DFT results

## Fr$_2$ZnF$_5$ in #123, uniaxial ε_[110] = +2%, ε$_⊥$ = 0
r2SCAN meta-GGA results
remark: without LO-TO splitting
highest phonon wavenumber at q = 0 (without LO–TO splitting): 471 cm-1

## TiTaAl2 in P2/m
HSE06 hybrid DFT results
calculated VBM–CBM gap: 0.00 eV

## chalcopyrite ZnGeP$_2$ in #122, ε$_{biax}$ = -1% in the (001) plane
AM05 results
cell volume per atom: 19.7 Å3/atom
measured: unstrained ZnGeP2 (I-42d): volume 20.05 Å³/atom (diffraction)

## Mg6LaHf in P4/mmm
TPSS results
DOS near E$_F$ (about ±0.2 eV): 0.542 states/eV per atom

## LiNiP in #129
r2SCAN meta-GGA results
D$_{calc}$: 4.019 g cm⁻³
mean nearest-neighbour (NN) spacing: 2.355 Å
lattice parameter a: 3.704 Å
cell parameter along the c axis: 5.817 Å
Li-site bond distance averaged over the first neighbor shell: 2.581 Å

## BeCdGe$_2$P$_4$ in #82
DFT (PBEsol) results
cell volume per atom: 19.6 Å3/atom

## MgCd$_5$S$_2$Te$_4$ in #156
HSE06 hybrid DFT results
lattice parameter a: 4.471 Å
cell parameter along the c axis: 21.86 Å
D$_{calc}$: 5.094 g cm⁻³
mean nearest-neighbour (NN) spacing: 2.670 Å
min. Cd–1NN distance: 2.544 Å
largest Cd–ligand distance in the first coordination shell: 2.842 Å

## BaSrPtSi in #160
r2SCAN meta-GGA results
remark: doubtful: two programs disagree under PBEsol
cell parameter along the c axis: 25.90 Å

## ordered Cs$_{0.5}$Rb$_{1.5}$Se in #115
r2SCAN meta-GGA results
cell volume per atom: 45.2 Å3/atom

## LaIn$_2$NC$_2$ in #164
WC results
incompressibility: 123 GPa

## Hf$_2$PbC in #194, (0001) plane strained biaxially by +1.5%, remaining dimensions unchanged
r2SCAN meta-GGA results
remark: without LO-TO splitting
highest phonon wavenumber at q = 0 (without LO–TO splitting): 560 cm-1

## ScTaO$_4$ in #15, (001) plane strained biaxially by -3.6%, remaining dimensions unchanged
DFT (PBEsol) results
lowest ω$_{opt}$(Γ) (< 0 if imaginary): -43.46 cm-1

## Ga$_2$AlNAs$_2$ in #119
r2SCAN meta-GGA results
lowest ω$_{opt}$(Γ) (< 0 if imaginary): 73.16 cm-1

## CaH4O2Br2 in C2/m
HSE06 hybrid DFT results
calculated VBM–CBM gap: 6.02 eV

## Mn$_3$Ga in #225
r2SCAN-L results
DOS near E$_F$ (about ±0.2 eV): 0.585 states/eV per atom
average Fermi velocity: 2.339 10⁵ m/s
largest atomic spin magnetic moment: 3.291 Bohr magnetons
measured: Mn3Ga (I4/mmm): ordered moment 2 μB (powder, for Mn, neutron diffraction)

## KLaSe$_2$ in #194
BEEF-vdW results
Debye characteristic temperature from elastic data: 214.4 K